Simulation summary

Task: estimate the MEAM (force field) result for Fe3 Mn1 (space group P-6m2).
Answer: average volume per atom 11.9 A^3/atom

Task: estimate the PET-OMAD-S (machine-learned potential) result for NbP (niobium monophosphide) (space group P-6m2).
Answer: average volume per atom 15.5 A^3/atom

Task: estimate the PBE+D3(BJ) result for Al2 Se1 Te1 (space group R3m).
Answer: average volume per atom 27.4 A^3/atom

Q: What does r²SCAN give for Ge1 Si11 (space group Cm)?
A: The average volume per atom is 20.3 A^3/atom.

Task: estimate the LDA result for Ba1 P2 Pd2 (space group P4/mmm) (at 2 GPa).
Answer: average volume per atom 18.8 A^3/atom

Task: estimate the r²SCAN result for C1 N2 Nb1 Ta2 (space group Pm).
Answer: average volume per atom 11.7 A^3/atom

Task: estimate the SevenNet-0 (machine-learned potential) result for Ca1 S3 Sn1 (space group P4mm).
Answer: average volume per atom 26.4 A^3/atom

Q: What does PBE give for N3 P1 Si1 (space group Amm2)?
A: The average volume per atom is 11.1 A^3/atom.

Task: estimate the r2SCAN+rVV10 result for Cr1 N2 Ti1 (space group R-3m) (at 6 GPa) (remark: doubtful).
Answer: average volume per atom 9.0 A^3/atom

Q: What does LDA give for Cd8 S3 Se3 Te2 (space group P4mm)?
A: The average volume per atom is 22.5 A^3/atom.

Q: What does GFN1-xTB (tight binding) give for Ge1 Sn1 (space group F-43m)?
A: The average volume per atom is 28.3 A^3/atom.

Task: estimate the PBE result for SrPbO3 (strontium metaplumbate) (space group Cmcm).
Answer: average volume per atom 15.1 A^3/atom
As measured, SrPbO3 (Pnma) has a volume of 14.54 Å³/atom (diffraction).

Q: What does LDA give for B3 In1 N2 P2 (space group P3m1)?
A: The average volume per atom is 12.6 A^3/atom.

Q: What does PET-MAD-S 1.6 (machine-learned potential) give for RbC8 (rubidium graphite) (space group P6/mmm) (+2% biaxial strain in the (0001) plane)?
A: The average volume per atom is 14.0 A^3/atom.

Task: estimate the rev-vdW-DF2 result for cinnabar (mercury(II) sulfide).
Answer: average volume per atom 24.4 A^3/atom
Experimentally, it has a volume of 23.55 Å³/atom (diffraction).

Task: estimate the MACE-MPA-0 (machine-learned potential) result for C7 Sn1 (space group Cm).
Answer: average volume per atom 10.7 A^3/atom